First-principles data

monoclinic SnO2 (tin(IV) oxide) (P21, no. 4) / r2SCAN (remark: without LO-TO splitting) / highest zone-center phonon 933 cm⁻¹; vs experimental value: SnO2 (rutile, P42/mnm): highest zone-centre phonon = 779.2 cm⁻¹ (powder, Raman)
tetragonal Ni5PdCu2 intermetallic (I4/mmm, no. 139) / PBEsol (remark: without LO-TO splitting) / highest zone-center phonon 312 cm⁻¹
rhombohedral Nb2Ru3Co intermetallic (R-3m, no. 166), on the lattice of Nb2Fe3Co / MACE-MPA-0 (machine-learned potential) (remark: without LO-TO splitting) / highest zone-center phonon 467 cm⁻¹
rhombohedral CdGa4P4Se (R3m, no. 160), +1% uniaxial strain along [0001], other dimensions held / r2SCAN (remark: without LO-TO splitting) / highest zone-center phonon 369 cm⁻¹
monoclinic ScBiO3 (scandium bismuth oxide) (Cc, no. 9), +3% biaxial strain in the (001) plane, other dimensions held / PET-OMAD-S (machine-learned potential) (remark: without LO-TO splitting) / highest zone-center phonon 611 cm⁻¹
orthorhombic ThSF2 (Pmmn, no. 59) / SevenNet-0+D3(BJ) (machine-learned potential) (remark: without LO-TO splitting) / highest zone-center phonon 387 cm⁻¹
tetragonal Cs2MnCl4Br2 (I4/mmm, no. 139) / BLYP (remark: without LO-TO splitting) / highest zone-center phonon 312 cm⁻¹
MnNi3Ga2 (P-3m1), +1.5% biaxial strain in the (0001) plane / PBEsol (remark: without LO-TO splitting) / highest zone-center phonon 263 cm⁻¹
Ba3Cr2S6 (I4/mmm) / PBEsol (remark: without LO-TO splitting) / highest zone-center phonon 401 cm⁻¹
hexagonal Ta4GaC2P (P-6m2, no. 187) / HSE06 (remark: without LO-TO splitting) / highest zone-center phonon 672 cm⁻¹
rhombohedral Pb4SSe2Te (R3m, no. 160), -1.5% biaxial strain in the (11-20) plane / PET-OMat-S (machine-learned potential) (remark: without LO-TO splitting) / highest zone-center phonon 193 cm⁻¹
rhombohedral ordered CuS0.8Te0.2 (R3m, no. 160) / MACE-MPA-0 (machine-learned potential) (remark: without LO-TO splitting) / highest zone-center phonon 325 cm⁻¹
MnAl (Pm-3m), +2% biaxial strain in the (111) plane / r2SCAN (remark: without LO-TO splitting) / highest zone-center phonon 312 cm⁻¹
VFe3Se4 (P-43m) / PBEsol (remark: without LO-TO splitting) / highest zone-center phonon 312 cm⁻¹
tetragonal KAlSiO4 (I-4, no. 82) / SevenNet-0+D3(BJ) (machine-learned potential) (remark: without LO-TO splitting) / highest zone-center phonon 993 cm⁻¹
B4P2AsSb (Amm2), at 7.5 GPa / PBEsol (remark: without LO-TO splitting) / highest zone-center phonon 786 cm⁻¹